Calculated properties

formula; symmetry; case; theory; remark; E_vac − E_VBM [eV]; lab value
orthorhombic YSe2 (011) surface; Immm, no. 71; -; r2SCAN+rVV10; -; 5.81; -
Sb2Se3; P-3m1; (0001) surface; r2SCAN+rVV10; -; 5.44; Sb2Se3 (orthorhombic, Pbnm setting, Pnma): ionisation energy 5.13 eV ((100) face, XPS valence band edge and secondary electron cut-off)
petedunnite (CaZnSi2O6); -; (110) surface; DFT-r2SCAN; -; 7.54; -
monoclinic RuSi15B8P8 (100) surface; C2, no. 5; -; DFT-r2SCAN; -; 5.01; -
LaScSe3; Pnma; (100) surface; r2SCAN+rVV10; -; 5.67; -
tetragonal ZnIn2SnP4 (102) surface; I-42m, no. 121; -; r2SCAN+rVV10; -; 5.37; -
tetragonal AgHg2AlS4 (001) surface; I-42m, no. 121; -; r2SCAN+rVV10; -; 5.77; -
monoclinic CaTiF5 (11-2) surface; C2/c, no. 15; -; DFT-r2SCAN; -; 3.82; -
triclinic Ca4HfN4 (01-1) surface; P-1, no. 2; -; DFT-r2SCAN; -; 2.43; -
triclinic Li8Nb2O9 (111) surface; P-1, no. 2; -; DFT-r2SCAN; -; 5.40; -
monoclinic CsTeSe3 (10-2) surface; P21/c, no. 14; -; r2SCAN+rVV10; -; 3.53; -
triclinic NiTi7(CO3)16 (101) surface; P-1, no. 2; non-spin-polarized; DFT-r2SCAN; -; 7.61; -
orthorhombic K3NaSe2 (010) surface; Ibam, no. 72; -; r2SCAN+rVV10; -; 3.45; -
monoclinic V2As4O15 (10-2) surface; P21, no. 4; -; DFT-r2SCAN; -; 8.68; -
GaO; Imm2; (110) surface; DFT-r2SCAN; -; 5.82; -
BaAg2GeS4; I-42m; (001) surface; DFT-r2SCAN; -; 5.27; -
rhombohedral Pb2TeSe (10-14) surface; R-3m, no. 166; -; DFT-r2SCAN; -; 4.71; -
rhombohedral Sc3RhO6 (21-34) surface; R-3, no. 148; -; DFT-r2SCAN; -; 4.45; -
stannite Cu2CdGeTe4 (001) surface; -; -; DFT-r2SCAN; -; 4.81; -
orthorhombic CsLu2Cu3Se5 (130) surface; Cmcm, no. 63; -; DFT-r2SCAN; -; 4.18; -
orthorhombic Hg2ZnTe3 (010) surface; Imm2, no. 44; -; r2SCAN+rVV10; -; 5.17; -
PtIn6Ga2O8; Fm-3m; (111) surface; DFT-r2SCAN; -; 5.42; -
orthorhombic CsBS2 (110) surface; Immm, no. 71; -; DFT-r2SCAN; -; 5.06; -
orthorhombic Ca3MgTe4 (201) surface; Cmmm, no. 65; -; DFT-r2SCAN; -; 4.97; -
rhombohedral HgGa4Sb4Te (11-20) surface; R3m, no. 160; -; DFT-r2SCAN; -; 4.84; -
orthorhombic Sr2CaAlO4F (111) surface; Fmmm, no. 69; -; DFT-r2SCAN; -; 5.16; -
cubic GeAs4S8 (210) surface; F-43m, no. 216; -; r2SCAN+rVV10; -; 5.51; -
monoclinic Ca2NdNbO6 (010) surface; Pc, no. 7; -; DFT-r2SCAN; 4f levels left out; 5.87; -
monoclinic SbAsS3 (010) surface; P21/c, no. 14; -; r2SCAN+rVV10; -; 5.90; -
monoclinic BiCu8Ga7O16 (120) surface; C2/m, no. 12; -; DFT-r2SCAN; -; 4.78; -
monoclinic Ca2ScTaO6 (10-1) surface; P21/c, no. 14; -; DFT-r2SCAN; -; 6.15; -
Li4Mn2Si3O10; C2/c; (001) surface; r2SCAN+U; -; 5.61; -